First-principles data

Ag2MgSiS4 (Pc) | r2SCAN, without spin-orbit coupling, over all directions | mean electron mass: 0.26 electron masses
ScMoO4 (P-1) | a fit to the RPA's screening (on r2SCAN's bands) | inverse range of the screening: 1.42 Å⁻¹
AgCd8Sb15 (C2), (021) surface | r2SCAN+rVV10 | surface energy: 0.43 J/m²
Ca3Al3SbSi2O14 (P321), Ag(i) | r2SCAN, against HSE06's band edges | defect's donor level, below the conduction-band bottom: 1.22 eV | defect's acceptor level, above the valence-band top: 4.77 eV | defect's deepest level, from the nearer band edge: 1.26 eV
ZnInGaO4 (R3m), Co(Ga) | the study of a defect (r2SCAN, against HSE06's band edges) | defect's formation energy in mid-gap, under the growth that favours it: 0.84 eV
Y7Cu16IrO32 (C2) | r2SCAN+U | density: 6.44 g/cm³ | energy above competing phases: 37 meV/atom
InTe3 (Cmcm) | r2SCAN+rVV10 | density: 6.70 g/cm³ | energy above competing phases: 80 meV/atom | cohesive energy: 2.71 eV/atom | states at Fermi level: 0.35 per eV per atom
FeAl (P4/mmm), double counting: fixed, kelvin: 600 | r2SCAN+DMFT at 600 K with a fixed double counting, paramagnetic | paramagnet's gap by DMFT: 0.0 eV [experiment: FeAl (Pm-3m): band gap = 0 eV (metallic, no gap)]
MnFe3Al4 (I4/mmm) | r²SCAN | density: 5.35 g/cm³ | energy above competing phases: 62 meV/atom | cohesive energy: 4.16 eV/atom | states at Fermi level: 0.45 per eV per atom
ZnIn2SnP4 (I-4) | HSE06 | calculated least direct gap: 1.46 eV | calculated band gap with spin-orbit coupling: 1.43 eV
Mg3AuCd2 (Cmmm), (100) surface | r²SCAN | adsorption energy of whole NH3 in r2SCAN: -0.88 eV
defect chalcopyrite CdGa2Te4 (I-4) | G0W0 with spin-orbit coupling | calculated band gap: 2.00 eV
ErHgIn2 (Cmcm) | r2SCAN+rVV10 | shear modulus: 27 GPa | Young's modulus: 71 GPa
BaW2O6 (C2/m) | HSEsol | calculated least direct gap: 2.52 eV | calculated band gap with spin-orbit coupling: 2.41 eV | density: 7.54 g/cm³ | energy above competing phases: 46 meV/atom
CoRh2O4 (Fd-3m) | HSE06 | volume: 10.9 Å³ per atom
ScSe3 (Cmcm) | HSE06 | calculated band gap: 0.00 eV
NaGaCl4 (P212121), (120) surface | r2SCAN+rVV10 | surface energy: 0.19 J/m²
La4Ru (Pnma) | r2SCAN+rVV10 (remark: with most of the surface rearranged) | mean surface energy of the equilibrium shape: 0.84 J/m² | share of the equilibrium shape on its main form of face: 27 % | flatness of the equilibrium shape: 1.063 | elongation of the equilibrium shape: 1.16 | sphericity of the equilibrium shape: 0.95 | formation energy of a 5 nm particle: 0.070 eV per atom
SrICl (Pnma) | r2SCAN+rVV10 | volume: 30.6 Å³ per atom
AuSb4Te7 (P-3m1), (0001) surface | the study of adsorption in HSE06 (starting from r2SCAN+D4's structures) (remark: on one of two sides that nearly tie) | adsorption energy of CO by HSE06: 0.02 eV
TmCuW2O8 (P2/c) | HSE06, on the structure from r2SCAN | electronic permittivity in HSE06: 5.12
antifluorite Na2O, no spin | r²SCAN | density: 2.48 g/cm³ | cohesive energy: 3.02 eV/atom [experiment: Na2O (Fm-3m): density = 2.395 g/cm³, cohesive energy = 210.3 kcal/mol, or 3.04 eV per atom (experimental atomization energy per formula unit)]
Na2Ti2Si2O9 (Pbcn) | r²SCAN | density: 3.45 g/cm³ | energy above competing phases: -26 meV/atom | cohesive energy: 6.10 eV/atom [experiment: density = 3.46 g/cm³ (ramsayite, single crystal, natural mineral)]
ZrIr2In7 (I4/mmm), (001) surface, slab: large | RPBE | adsorption energy of C by RPBE: 1.80 eV
Tb2AuSb4 (P-4m2) | r2SCAN+rVV10 | density: 9.09 g/cm³ | energy above competing phases: 32 meV/atom | states at Fermi level: 0.38 per eV per atom
PtCd7Si8As4P12 (P1) | r2SCANh | volume: 21.4 Å³ per atom
TiRh3Zn2 (P-3m1) | r2SCAN+rVV10 | shear modulus: 88 GPa | Young's modulus: 231 GPa
Pt2NiSn (I4/mmm) | r²SCAN | density: 15.54 g/cm³ | energy above competing phases: 60 meV/atom | cohesive energy: 5.13 eV/atom | states at Fermi level: 0.45 per eV per atom
CrIrSb4C6O6F26 (P1) | r2SCAN+rVV10 | density: 3.52 g/cm³ | energy above competing phases: 167 meV/atom | cohesive energy: 4.43 eV/atom
TiV2O4 (P-1) | r2SCAN+U+rVV10 | volume: 10.6 Å³ per atom
La20Ag3CuS32 (I-4) | r2SCANh | net moment: 0.00 μB per atom
half-Heusler ZrCoBi, (110) surface, no spin | r2SCAN+rVV10 | surface energy: 1.83 J/m²